{"formula": "magnesium zinc oxide Mg2Zn5O7", "sg": "No. 160", "case": "at 12 GPa", "xc": "LDA", "theoretical minimum direct band gap [eV]": 1.080}
{"formula": "HfSeTe", "case": "sheet", "xc": "HSE06", "remark": "doubtful: this k-mesh is coarse for a metal", "E_vac − E_VBM [eV]": 5.11}
{"formula": "HfSnS4", "sg": "P3m1", "case": "-2% biaxial strain in the (0001) plane", "xc": "PET-OMat-S+D3(BJ) (machine-learned potential)", "cell volume per atom [Å³/atom]": 21.6}
{"formula": "rhodium oxide RhO2", "case": "freestanding sheet", "xc": "rVV10", "DOS within ~0.2 eV of E_F [states/eV per atom]": 0.964}
{"formula": "tantalum oxide Ta2O5", "sg": "No. 65", "case": "at 7.5 GPa", "xc": "HSE06@PBE", "theoretical minimum direct band gap [eV]": 4.631, "experimental value": "Ta2O5 (Amm2) at ambient pressure: band gap 4.0 eV (powder, diffuse reflectance)"}
{"formula": "InSbO2Se2", "sg": "Cmmm", "xc": "PBE", "DOS within ~0.2 eV of E_F [states/eV per atom]": 0.370}
{"formula": "KLaZrNbO6", "sg": "No. 216", "case": "at 2.5 GPa", "xc": "LDA", "DOS within ~0.2 eV of E_F [states/eV per atom]": 0.224}
{"formula": "strontium calcium titanium oxide Sr2CaTi2O7", "sg": "No. 107", "case": "-0.75% uniaxial strain along [001]", "xc": "PBE", "electron effective mass m* [m0]": 0.62}
{"formula": "GaSnSbS4", "case": "freestanding sheet", "xc": "r²SCAN", "remark": "doubtful", "E_vac − E_VBM [eV]": 5.18}
{"formula": "erbium sulfide ErS", "sg": "No. 216", "xc": "PBE", "formation energy per atom [eV atom⁻¹]": -1.77}
{"formula": "Zr3STe5", "sg": "No. 156", "xc": "PBE+D3(BJ)", "formation energy per atom [eV atom⁻¹]": -1.01}
{"formula": "lithium magnesium aluminum fluoride LiMgAlF6", "sg": "No. 149", "xc": "HSE06@PBE", "theoretical minimum direct band gap [eV]": 10.12}
{"formula": "chromium manganese gallium nitride CrMn2GaN", "sg": "No. 123", "case": "P4/mmm order with 33% unlike pairs", "xc": "PW91", "remark": "doubtful: it includes the strain energy of another functional's geometry", "energy relative to the Pmm2 ordering [meV atom⁻¹]": -1.121}
{"formula": "scandium indium nitride Sc4InN5", "sg": "No. 71", "case": "+2.4% uniaxial strain along [001]", "xc": "GLLB-SC", "theoretical band gap [eV]": 1.99}
{"formula": "Sn3SiO8", "sg": "No. 3", "case": "+3% uniaxial strain along [100]", "xc": "PBE", "electron effective mass m* [m0]": 0.20}
{"formula": "lutetium telluride Lu8Te", "sg": "No. 189", "case": "-2% uniaxial strain along [11-20]", "xc": "r²SCAN", "cell length a [Å]": 8.942, "cell length c [Å]": 3.704, "ρ [g/cm^3]": 10.02, "mean NN distance [Å]": 3.182, "minimum first-shell coordination distance d_min of Te [Å]": 3.067, "longest Te–X distance (X = first-shell neighbor) [Å]": 3.704, "experimental value": "unstrained Lu8Te (P-62m): a = 9, c = 3.687 Å (diffraction)"}
{"formula": "Fe3Pd intermetallic", "sg": "No. 65", "case": "at 3 GPa", "xc": "PBE", "theoretical band gap [eV]": 0.00}
{"formula": "MnSe", "sg": "I-4m2", "xc": "PBE", "cell volume per atom [Å³/atom]": 24.5, "experimental value": "MnSe (P63mc): volume 24.70 Å³/atom (diffraction)"}
{"formula": "manganese chromium oxide MnCr4O7", "sg": "No. 9", "xc": "PBE+U", "cell volume per atom [Å³/atom]": 11.3}
{"formula": "lithium tantalum iridium oxide Li4TaIr3O8", "sg": "No. 166", "xc": "PBEsol", "remark": "doubtful", "total magnetic moment per atom [Bohr magnetons per atom]": 0.12}
{"formula": "B2 TaMo", "case": "+1.5% biaxial strain in the (111) plane", "xc": "revPBE", "cell volume per atom [Å³/atom]": 17.3}
{"formula": "tungsten molybdenum telluride WMoTe4", "case": "freestanding sheet", "xc": "HSE06@PBE", "theoretical band gap [eV]": 1.69}
{"formula": "lead bromide PbBr2", "sg": "No. 166", "case": "started as R-3m (form 2)", "xc": "LDA (VWN)", "remark": "doubtful: it includes the strain energy of another functional's geometry", "relative energy E_rel vs. the R-3m (form 1) polymorph [meV atom⁻¹]": -0.560}
{"formula": "BaRh2B2", "sg": "I4/mmm", "xc": "PET-OMat-S (machine-learned potential)", "formation energy per atom [eV atom⁻¹]": -0.48}
{"formula": "Sr2HfZrO6", "sg": "P4/mmm", "case": "at 8 GPa", "xc": "LDA", "theoretical minimum direct band gap [eV]": 3.697}
{"formula": "AgCu2Al3 intermetallic", "sg": "No. 10", "case": "+0.75% shear strain between [100] and [010]", "xc": "PBEsol", "remark": "doubtful", "shear component of the stress tensor [GPa]": 0.234}
{"formula": "titanium zirconium sulfide TiZrS4", "sg": "No. 164", "case": "-1.2% biaxial strain in the (0001) plane", "xc": "LDA", "cell volume per atom [Å³/atom]": 18.6}
{"formula": "La2O2Te", "sg": "No. 139", "xc": "PBEsol", "cell volume per atom [Å³/atom]": 21.6, "experimental value": "volume 22.13 Å³/atom (diffraction)"}
{"formula": "HfSi5N8", "sg": "R-3m", "xc": "mBJ", "m_h* (harmonic average over directions) [m0]": 0.726}
{"formula": "SnSi2C3", "sg": "No. 8", "xc": "PET-OMat-S (machine-learned potential)", "B_0 [GPa]": 171}
{"formula": "hafnium titanium chromium carbide Hf2Ti2CrC5", "sg": "No. 166", "case": "-2% biaxial strain in the (0001) plane", "xc": "PBEsol", "theoretical band gap [eV]": 0.00}
{"formula": "lithium iron oxide Li2FeO2", "sg": "No. 164", "xc": "CHGNet 0.3.0 (machine-learned potential)", "cell volume per atom [Å³/atom]": 9.2}